{"formula": "LiGaO2", "sg": "R-3m", "xc": "hybrid DFT (HSE06)", "calculated bandgap [eV]": 4.39, "experimental value": "LiGaO2 (Pna21): band gap 5.6 eV (powder, optical band gap)"}
{"formula": "Hf₃ZrO₈", "sg": "Amm2, orthorhombic", "case": "(001) in-plane biaxial strain of +1%", "xc": "GW (G₀W₀@HSE06)", "calculated bandgap [eV]": 6.40}